Q: What does PET-OMat-S+D3(BJ) (machine-learned potential) give for C24H16F4I2N2 (P-1, triclinic) (ε_[010] = +2.4%, uniaxial) (remark: doubtful: it relaxed to a cell whose proportions differ from the given one's by over 8%)?
A: The strain energy E_s is -0.042 meV/atom and the longitudinal stress in uniaxial tension (+) or compression (−) is 0.107 GPa.

Q: What does r²SCAN50 give for CrF6 (R-3, rhombohedral) (2 GPa)?
A: The theoretical E_g is 6.0 eV.

Q: What does SevenNet-l3i5 (machine-learned potential) give for ordered PdSi0.25Ge0.75 (Pmm2, orthorhombic)?
A: The lowest optical phonon frequency at Γ (imaginary shown as negative) is -57.09 cm-1.

Q: What does r2SCAN meta-GGA give for Mg4La2AuAg (Amm2) (+3.6% biaxial strain in the (010) plane, other dimensions held)?
A: The theoretical E_g is 0.0 eV.

Q: What does r2SCAN meta-GGA give for Mg3BeTeS3 (Amm2, orthorhombic)?
A: The threshold energy for strong absorption (10 per micrometer) is 4.271 eV, the optical reflectivity at a wavelength of 589 nm is 15.14 %, the refractive index at a wavelength of 589 nm is 2.274, the extinction coefficient at 589 nm is 0.000, the refractive index at a wavelength of 193 nm is 2.713 and the extinction coefficient at 193 nm is 1.692.

Task: estimate the r²SCAN+D3(BJ)-ATM result for InSc2S (R-3m, rhombohedral) (ε_[1-100] = +3%, uniaxial).
Answer: average volume per atom 21 A^3/atom

Task: estimate the N12 result for ordered In0.6Al0.4P0.6As0.4 (R3m, rhombohedral) (under biaxial strain of -3.6% in the (0001) plane, other dimensions fixed).
Answer: harmonic mean of the directional hole effective masses 0.223 mₑ

Task: estimate the DFT-LDA result for NiFeCaSi2 (F222, orthorhombic) (remark: doubtful: it includes the strain energy of another functional's geometry).
Answer: formation energy per atom -0.7 eV/atom

Task: estimate the vdW-DF3-opt2 result for BiSbSe2Te (P3m1, trigonal).
Answer: formation energy per atom -0.3 eV/atom

Task: estimate the MS-PBEl result for Ni2CoPtSi8 (R-3m, rhombohedral) (6 GPa).
Answer: D(E) averaged from about 0.4 eV below to about 0.4 eV above E_F 0.192 states/eV per atom

Task: estimate the HSE06 hybrid DFT result for Na2FeBr4 (Cmmm) (spins parallel).
Answer: magnetic moment 0.6 μB/atom

Q: What does mTASK give for TiW2S2Se4 (P3m1, trigonal) (uniaxial strain ∥ [11-20]: -3.6%, transverse dimensions constant)?
A: The D(E) averaged from about 0.2 eV below to about 0.2 eV above E_F is 0.159 states/eV per atom.

Task: estimate the HSE06 hybrid DFT result for GaCo6Fe5 (Cmmm, orthorhombic) (shear strain of +2.25% between the [001] and [010] directions).
Answer: D(E) averaged from about 0.4 eV below to about 0.4 eV above E_F 0.134 states/eV per atom, DOS spin polarization near E_F 79.68 % and largest atomic spin magnetic moment 3.249 Bohr magnetons

Task: estimate the rev-vdW-DF2 result for SnC2N2Te2 (P-1, triclinic).
Answer: average volume per atom 24 A^3/atom

Q: What does MS1 give for Cu4Hg2SiGeS8 (Amm2)?
A: The theoretical minimum vertical band gap is 0.468 eV.

Q: What does rVV10 give for C6H10Cl4N4Pt (P-1) (at 1 GPa) (remark: doubtful)?
A: The harmonic mean of the directional hole effective masses is 3.312 mₑ.

Task: estimate the rVV10 result for Sn3TaSSe7 (P3m1, trigonal).
Answer: elastic stiffness coefficient c33 38.11 GPa, elastic stiffness coefficient c44 9.94 GPa and Poisson's ratio (Hill) 0.274

Task: estimate the GFN1-xTB (tight binding) result for ordered Ge0.5Si3.5C (R3m, rhombohedral) (biaxial ε_∥ = -1.5%, (11-20) plane).
Answer: theoretical E_g 0.0 eV

Task: estimate the DFT (PBEsol) result for TlAgSr2 (P21/m, monoclinic).
Answer: bulk modulus B 24 GPa

Task: estimate the HSE06 hybrid DFT result for MoMnS4Cl (P4/nmm, tetragonal).
Answer: largest atomic spin magnetic moment 3.950 Bohr magnetons

Task: estimate the PET-OMat-S (machine-learned potential) result for ZnCoCa2O6 (C2/m, monoclinic) (remark: without LO-TO splitting).
Answer: highest-frequency Γ mode without LO–TO splitting 596 cm-1

Task: estimate the B3PW91 result for GeBiSe (C2/m, monoclinic) (remark: doubtful).
Answer: theoretical E_g 0.7 eV

Task: estimate the HSE06 hybrid DFT result for AuCs5O2Se (P4/mmm, tetragonal).
Answer: theoretical E_g 2.3 eV

Q: What does r2SCAN meta-GGA give for CuCoRu6 (Pm-3, cubic)?
A: The D(E) averaged from about 0.2 eV below to about 0.2 eV above E_F is 1.269 states/eV per atom, the DOS spin polarization near E_F is 7.11 % and the largest atomic spin magnetic moment is 1.875 Bohr magnetons.

Q: What does r2SCAN meta-GGA give for ReCs2F6 (P-3m1, trigonal) (biaxial ε_∥ = +0.75%, (0001) plane)?
A: The a is 6.343 Å, the unit cell dimension c is 4.903 Å, the ρ_calc is 5.501 g/cc, the average nearest-neighbor distance ⟨d_NN⟩ is 2.229 Å, the shortest bond length from F to its first coordination sphere is 1.977 Å and the longest F–X distance (X = first-shell neighbor) is 1.977 Å.
Measurements on unstrained ReCs2F6 (P-3m1) find a = 6.268 Å (single crystal, 100 K, single-crystal X-ray diffraction).

Q: What does DFT (PBEsol) give for CrVTi3N5 (R3m, rhombohedral) (under biaxial strain of +2% in the (0001) plane, other dimensions fixed)?
A: The D(E) averaged from about 0.2 eV below to about 0.2 eV above E_F is 0.508 states/eV per atom, the DOS spin polarization near E_F is -0.59 %, the largest atomic spin magnetic moment is 1.978 Bohr magnetons, the strain energy E_s is 15.65 meV/atom and the mean in-plane stress (negative in compression) is 13.40 GPa.

Task: estimate the HSE06 hybrid DFT result for CuNCO (Cm) (+1.2% uniaxial strain along [010]) (remark: doubtful).
Answer: harmonic mean of the directional hole effective masses 3.043 mₑ

Task: estimate the HSE06 hybrid DFT result for Li3ClI2 (Imm2, orthorhombic).
Answer: a 4.325 Å, cell parameter along the b axis 13.04 Å, unit cell dimension c 6.024 Å, ρ_calc 3.031 g/cc and average nearest-neighbor distance ⟨d_NN⟩ 2.515 Å

Q: What does rVV10 give for C16H4Cl4N4 (P-1, triclinic)?
A: The average volume per atom is 12 A^3/atom.
As measured, it has a volume of 12.89 Å³/atom (296 K, diffraction).

Q: What does DFT-LDA give for SnGe2SeTe2 (Cm, monoclinic) (ε_[010] = -0.75%, uniaxial)?
A: The strain energy E_s is 0.344 meV/atom and the longitudinal stress in uniaxial tension (+) or compression (−) is -0.563 GPa.

Task: estimate the DFT (PBEsol) result for CuYO3 (R-3c, rhombohedral).
Answer: formation energy per atom -2.1 eV/atom

Task: estimate the HSE06 hybrid DFT result for ordered Ga0.75Al0.25P0.25As0.75 (P3m1, trigonal) (biaxial ε_∥ = -1%, (10-10) plane).
Answer: theoretical E_g 1.6 eV